DFT results

At the HSE06 level, germanium incorporated on the silicon sublattice in Ga2SiTe (#122) (on 1 of 8 sublattice sites) shows a computed widest gap near the Fermi level of 1.378 eV and a computed gap between filled and empty levels of 1.378 eV.
According to HSE06, AgGeAsO5 (#15) has a computed widest gap near the Fermi level of 2.355 eV and a computed gap between filled and empty levels of 2.355 eV.
At the HSE06 level, Ga substituting for Si (site 1 of 3) in GeSi6 (I41/amd) (1.67% Ga) shows a computed widest gap near the Fermi level of 0.897 eV and a computed gap between filled and empty levels of 0.000 eV.
At the HSE06 level, alpha-silicon nitride shows a computed widest gap near the Fermi level of 6.161 eV and a computed gap between filled and empty levels of 6.161 eV. In the lab, it shows an optical gap of 5.6 eV (powder, diffuse reflectance edge).
According to r²SCAN, a neutral oxygen self-interstitial in tetragonal barium tungstate (calculated in a cell of 24 atoms) has a computed widest gap near the Fermi level of 4.395 eV and a computed gap between filled and empty levels of 4.395 eV.
At the HSE06 level, Se substituting for O (site 2 of 3) in UCd2O5 (C2/c) (1 in 20) shows a computed widest gap near the Fermi level of 2.731 eV and a computed gap between filled and empty levels of 2.731 eV.
At the GW (G0W0@r²SCAN) level, selenium incorporated on the sulfur sublattice (site 2 of 3) in As2S5 (arsenic pentasulfide) (#15) (on 1 of 20 sublattice sites) shows a computed widest gap near the Fermi level of 2.264 eV and a computed gap between filled and empty levels of 2.264 eV. Experiment gives undoped As2S5 (amorphous) an optical gap of 2.2 eV (optical absorption edge).
At the rVV10 level, chlorine incorporated on the sulfur sublattice (site 6 of 8) in MoReS4 (#6) (on 1 of 16 sublattice sites) shows a computed widest gap near the Fermi level of 0.408 eV and a computed gap between filled and empty levels of 0.000 eV.
According to DD-r²SCANH, LiZrNiIn (#216) has a computed widest gap near the Fermi level of 0.885 eV and a computed gap between filled and empty levels of 0.885 eV.
According to HSE06, tellurium incorporated on the bromine sublattice in Cs2HfBrI5 (#107) (on 1 of 4 sublattice sites) has a computed widest gap near the Fermi level of 1.577 eV, a computed gap between filled and empty levels of 0.929 eV, a net spin moment of the cell of 1 μB and a largest spin moment on one atom of 0.540 μB.
At the r²SCAN+D3(BJ) level, Y substituting for Ti in TiGeSe6 (P-1) (1 in 4) shows a computed widest gap near the Fermi level of 0.263 eV and a computed gap between filled and empty levels of 0.000 eV.
According to PBEsol+D3(BJ), the neutral copper interstitial in RbAuC2 (#123) (calculated in a cell of 32 atoms) has a computed widest gap near the Fermi level of 1.701 eV and a computed gap between filled and empty levels of 0.000 eV.
At the DD-PBE0 level, sulfur incorporated on the oxygen sublattice (2-fold site) in SrAl2Ge2O8 (#147) (on 1 of 24 sublattice sites) shows a computed widest gap near the Fermi level of 5.946 eV and a computed gap between filled and empty levels of 5.946 eV.
According to HSE06, a neutral zinc monovacancy (site 4 of 6) in ordered ZnS0.125Se0.875 (#1) (calculated in a cell of 32 atoms) (remark: doubtful: the moment doesn't fit the electron count, so bands are partly filled on this k-mesh) has a computed widest gap near the Fermi level of 2.288 eV, a computed gap between filled and empty levels of 0.000 eV, a net spin moment of the cell of 0.765 μB and a largest spin moment on one atom of 0.262 μB.
At the HSE06 level, phosphorus incorporated on the sulfur sublattice (3-fold site) in Ag2Cr2SiS6 (#12) (on 1 of 18 sublattice sites) (remark: not the ground state) shows a computed widest gap near the Fermi level of 0.692 eV, a computed gap between filled and empty levels of 0.692 eV, a net spin moment of the cell of 17 μB and a largest spin moment on one atom of 3.035 μB.
At the PBE0 level, Ba2SiS4 (P21/m) shows a computed widest gap near the Fermi level of 4.860 eV and a computed gap between filled and empty levels of 4.860 eV.
According to HSE06, a neutral Mg vacancy (site 2 of 2) in Mg3GeSi4N8 (C2) (32-atom cell) has a computed widest gap near the Fermi level of 1.838 eV and a computed gap between filled and empty levels of 1.838 eV.
According to r²SCAN, silver incorporated on the zinc sublattice in Be2ZnTe3 (#9) (on 1 of 6 sublattice sites) has a computed widest gap near the Fermi level of 2.311 eV and a computed gap between filled and empty levels of 0.000 eV.
At the PBEsol0 level, Bi2S3O12 (#15) shows a computed widest gap near the Fermi level of 6.850 eV and a computed gap between filled and empty levels of 6.850 eV.
According to HSE06, arsenic incorporated on the oxygen sublattice (next to 2 Ca and 4 Sr) in ordered Sr0.75Ca0.25O (#221) (on 1 of 16 sublattice sites) has a computed widest gap near the Fermi level of 2.126 eV, a computed gap between filled and empty levels of 0.976 eV, a net spin moment of the cell of 1 μB and a largest spin moment on one atom of 0.560 μB.
At the HSE06 level, tin incorporated on the aluminum sublattice in CuAlSSe (#24) (on 1 of 8 sublattice sites) (remark: doubtful) shows a computed widest gap near the Fermi level of 1.008 eV.
According to r²SCAN, Si substituting for Sb (site 3 of 4) in In5Al2Sb7 (Imm2) (1 in 14) has a computed widest gap near the Fermi level of 0.493 eV and a computed gap between filled and empty levels of 0.000 eV.
At the r²SCAN+rVV10 level, BeLa3CrS7 (#173) (remark: not the ground state) shows a computed widest gap near the Fermi level of 1.337 eV and a computed gap between filled and empty levels of 1.337 eV.
According to GGA-PBEsol, a neutral strontium monovacancy (9-fold site) in Sr2HgP2 (#36) (calculated in a cell of 30 atoms) has a computed widest gap near the Fermi level of 0.441 eV and a computed gap between filled and empty levels of 0.000 eV.
According to LDA, Al6N2P3As (Cm) has a computed widest gap near the Fermi level of 0.579 eV and a computed gap between filled and empty levels of 0.579 eV.
According to LAK, tellurium incorporated on the molybdenum sublattice in SrMoO4 (strontium molybdate) (#15) (on 1 of 4 sublattice sites) has a computed widest gap near the Fermi level of 4.307 eV and a computed gap between filled and empty levels of 4.307 eV.
At the HSE06 level, a neutral oxygen monovacancy (site 6 of 8) in Sn12GeSiO16 (#156) (calculated in a cell of 30 atoms) shows a computed widest gap near the Fermi level of 1.281 eV and a computed gap between filled and empty levels of 1.281 eV.
According to HSE06, aluminum incorporated on the silicon sublattice in CuSiO3 (copper metasilicate) (#51) (x_Al = 8.33%) (remark: not the ground state) has a computed widest gap near the Fermi level of 3.099 eV, a computed gap between filled and empty levels of 0.183 eV, a net spin moment of the cell of 11 μB and a largest spin moment on one atom of 0.777 μB. Experiment gives undoped CuSiO3 (dehydrated dioptase, R-3) a band gap of 3.52 eV (powder, 300 K, UV-VIS reflectance).
At the HSE06 level, Li substituting for Hg in Cu2HgSnS4 (I-42m) (1 in 4) shows a computed widest gap near the Fermi level of 0.981 eV and a computed gap between filled and empty levels of 0.000 eV. Measurements on undoped Cu2HgSnS4 (I-42m) find a band gap of 0.9 eV (powder, diffuse reflectance).
At the HSEsol level, oxygen incorporated on the sulfur sublattice in a sheet of BiSF (x_O = 14.3%) shows a computed widest gap near the Fermi level of 2.648 eV and a computed gap between filled and empty levels of 2.648 eV.
At the HSE06 level, a neutral manganese antisite on the calcium site in CaMnF6 (#148) (calculated in a cell of 32 atoms) shows a computed widest gap near the Fermi level of 0.987 eV, a computed gap between filled and empty levels of 0.546 eV, a net spin moment of the cell of 17 μB and a largest spin moment on one atom of 4.126 μB.
At the PBE0 level, Ba2SrNBi (#10) shows a computed widest gap near the Fermi level of 0.908 eV and a computed gap between filled and empty levels of 0.908 eV.